DFT results

formula	space group	case	theory	remark	highest optical phonon frequency at Γ [cm⁻¹]	measured
BiKSeTe	R3m	-	DFT (PBEsol)	without LO-TO splitting	145	-
SnHgCu2S4	I-42m	-1% uniaxial strain along [110]	DFT (r2SCAN)	without LO-TO splitting	345	-
Hg3STe2	C2	-	DFT (r2SCAN)	without LO-TO splitting	317	-
hexagonal tungsten monocarbide	P-6m2	+2.4% uniaxial strain along [0001], other dimensions held	SevenNet-0 (machine-learned potential)	without LO-TO splitting	422	-
Zn2CdSe3	P3m1	-	DFT (r2SCAN)	without LO-TO splitting	228	-
InMgCa	P4/nmm	at 2 GPa	DFT (r2SCAN)	without LO-TO splitting	253	-
Sr2PtH4	I4/mmm	-1% biaxial strain in the (001) plane	SevenNet-l3i5 (machine-learned potential)	without LO-TO splitting	1993	-
GaInHf2	P4/mmm	-	PET-OMat-S (machine-learned potential)	without LO-TO splitting	201	-
orthorhombic molybdenum monoboride	-	-	DFT (LDA)	without LO-TO splitting	707	-
Zn5HgMg2Se8	P3m1	+1.5% uniaxial strain along [11-20]	hybrid DFT (HSE06)	without LO-TO splitting	332	-
CuGdOSe	P4/nmm	+1.5% uniaxial strain along [100]	MACE-MPA-0 (machine-learned potential)	without LO-TO splitting	467	-
AgSO4	I-4	-	hybrid DFT (HSE06)	without LO-TO splitting	1066	AgSO4 (beta, monoclinic CuSO4-related, P21/c): highest zone-centre phonon = 1184 cm⁻¹ (powder, Raman spectroscopy)
zinc-blende BeS	F-43m	-	WC	without LO-TO splitting	573	-
HfAg5	P4/mmm	+1% biaxial strain in the (001) plane	MACE-MPA-0 (machine-learned potential)	without LO-TO splitting	146	-
InGaB2As4	Amm2	-	PET-MAD-S 1.6 (machine-learned potential)	without LO-TO splitting	602	-
AuPd2Zn	P4/mmm	-	PET-OMAD-S (machine-learned potential)	without LO-TO splitting	208	-
ZrBi2PbO6	R3	-	DFT (r2SCAN)	without LO-TO splitting	600	-
dolomite MgCaC2O6	R-3	+1% uniaxial strain along [0001]	DFT (r2SCAN)	without LO-TO splitting	1453	unstrained MgCaC2O6 (R-3): highest zone-centre phonon = 1441 cm⁻¹ (295 K, Raman)
Zn2SSe	I-42d	-1% biaxial strain in the (110) plane	DFT (PBEsol)	without LO-TO splitting	322	-
Al	Cmcm	-	rev-vdW-DF2	without LO-TO splitting	328	-
Y2Rh	Fm-3m	-	DFT (PBEsol)	without LO-TO splitting	171	-
InFrTe2	P63/mmc	-	DFT (PBEsol)	without LO-TO splitting	158	-
Ge3Si2C3	Fmm2	-	DFT (PBEsol)	without LO-TO splitting	725	-
Rb3TeF	Pm-3m	+1% biaxial strain in the (001) plane	DFT (LDA)	without LO-TO splitting	218	-